KZn4P3 (R-3m): calculated and measured properties

Volume: calculated: MACE-MPA-0+D3(BJ) (machine-learned potential) 19.48 Å³/atom; PBEsol+D3(BJ) 18.63 Å³/atom; MACE-MPA-0 (machine-learned potential) 20.65 Å³/atom; LAK 20.56 Å³/atom; HSE06 hybrid DFT 20.33 Å³/atom; PET-OMat-S+D3(BJ) (machine-learned potential) 19.43 Å³/atom; HSEsol 19.61 Å³/atom; HSE12s 20.42 Å³/atom; DFT (PBEsol) 19.43 Å³/atom; PET-OMat-S (machine-learned potential) 20.52 Å³/atom; r2SCAN meta-GGA 19.92 Å³/atom; r2SCAN+rVV10 19.62 Å³/atom; DFT (PBE) 20.48 Å³/atom | measured: 20.19 Å³/atom (200 K, diffraction)
Lattice constant a: calculated: r2SCAN meta-GGA 4.015 Å; DFT (PBEsol) 3.987 Å; HSE06 hybrid DFT 4.046 Å | measured: 4.045 Å (200 K, diffraction)
Lattice constant c: calculated: r2SCAN meta-GGA 34.22 Å; HSE06 hybrid DFT 34.43 Å; DFT (PBEsol) 33.66 Å | measured: 34.184 Å (200 K, diffraction)